Benchmark for EuAgSeF (P4/nmm)

Lattice constant a: calculated: PBEsol 4.062 Å | measured: 4.154 Å (powder, Rietveld refinement); 4.154 Å (293 K, diffraction)